* Ti2VSi2 (P4/mbm), ε_[110] = +0.5%, uniaxial: HSE volume 14 Å³/atom
* CdHgZn6S8 (P3m1): PET-MAD-S 1.6 (machine-learned potential) shear modulus (Hill average) 26.36 GPa, Young's modulus (Hill average) 70.20 GPa, elastic constant C11 104.5 GPa, elastic constant C12 52.52 GPa, elastic constant C13 44.33 GPa, elastic constant C33 135.9 GPa
* TiNbCN (P2_1/m): r²SCAN phonon-limited resistivity at 300 K 23 μΩ cm
* LiYS2 (I4_1/amd): r2SCAN+D3(BJ) static dielectric constant 20
* YInSe2 (R3m): r²SCAN (remark: without LO-TO splitting) highest zone-center phonon frequency 197 cm-1
* MgZrCo (Cmcm): HSE density of states within about 0.2 eV of the Fermi level 0.427 states/eV per atom
* TiMo2TaSi4 (Pmm2), -1.5% uniaxial strain along [010]: r²SCAN longest distance from Si to its first shell of neighbours 3.138 Å, mean transverse strain 0.615 %
* W5Nb3 (Pm): TPSS (remark: doubtful: it includes the strain energy of another functional's geometry) formation energy 0.2 eV/atom
* Zr2NbCo2 (Immm): HSE (remark: without LO-TO splitting) highest zone-center phonon frequency 252 cm-1
* rutile-type ruthenium dioxide, -2.25% biaxial (001) strain at constant perpendicular cell length: HSE lowest optical phonon at the zone centre (negative if imaginary) 177.1 cm⁻¹
* Ag2Ni3As (R-3m): mBEEF (remark: doubtful: it includes the strain energy of another functional's geometry) formation energy 0.0 eV/atom
* Hf2Sn2Se3S5 (Cm): rVV10 bulk modulus 35 GPa
* Lu10CuAu (I4/mmm): GGA-PBEsol density of states within about 0.4 eV of the Fermi level 1.247 states/eV per atom
* Sn2GeSi (I-42d): GAM formation energy 0.1 eV/atom
* SrZrN2 (R-3m): r²SCAN volume 15 Å³/atom
* Zr2AgAl (P4/mmm), ε_[110] = +1%, uniaxial: GGA-PBEsol mean Fermi velocity 3.631 10⁵ m/s, energy relative to the unstrained cell 0.516 meV/atom, uniaxial stress, positive in tension 1.051 GPa
* CsCuAlF6 (C2), on the lattice of CsAgAlF6: r²SCAN (remark: without LO-TO splitting) highest zone-center phonon frequency 618 cm-1
* In3Al2P3Sb2 (R3m): SevenNet-0 (machine-learned potential) lowest optical phonon at the zone centre (negative if imaginary) 27.24 cm⁻¹
* In3AlN2P2 (Amm2): PBEsol+D3 theoretical band gap 0.0 eV
* magnesium telluride (R3m), -1% (0001) biaxial strain: PET-OMat-S (machine-learned potential) volume 34 Å³/atom; vs experiment: unstrained MgTe (P63mc): volume = 33.00 Å³/atom (diffraction)
* TiZn (Cmmm): RPA@r2SCAN formation energy -0.2 eV/atom
* Au2CdSnS4 (I-42m): GGA-PBEsol formation energy -0.2 eV/atom
* Ra2ZrSnO6 (Fm-3m), +1% (001) biaxial strain: HSE06+BSE refractive index at 589 nm with excitons 2.201
* Pb6Se5Te (C2/m): r²SCAN (remark: doubtful) mean electron effective mass 0.15 m_e
* Mg4ZnTe5 (R3m): GGA-PBEsol volume 32 Å³/atom
* HfTa2Mo3C6 (P4/mmm): r2SCAN+D3(BJ)-ATM density of states within about 0.4 eV of the Fermi level 0.434 states/eV per atom
* NaGeSb (R3m): GGA-PBEsol volume 27 Å³/atom
* YZrAs (I4/mmm): HSE density of states within about 0.4 eV of the Fermi level 0.706 states/eV per atom
* BaAgSi3 (I4mm): optB88-vdW volume 22 Å³/atom
* Cd3Mg3S4Se2 (P3m1): GGA-PBEsol elastic Debye temperature 235.5 K
* Ge3Si7 (R3m), +1.5% biaxial (0001) strain at constant perpendicular cell length: r²SCAN theoretical band gap 0.7 eV; vs experiment: Si0.70Ge0.30 (alloy, amorphous): optical gap = 1.5 eV (film, hydrogenated (a-Si1-xGex:H))
* MoMn2Al (Fm-3m), -4.5% biaxial strain in the (001) plane, other dimensions held: MACE-MPA-0 (machine-learned potential) (remark: without LO-TO splitting) highest zone-center phonon frequency 407 cm-1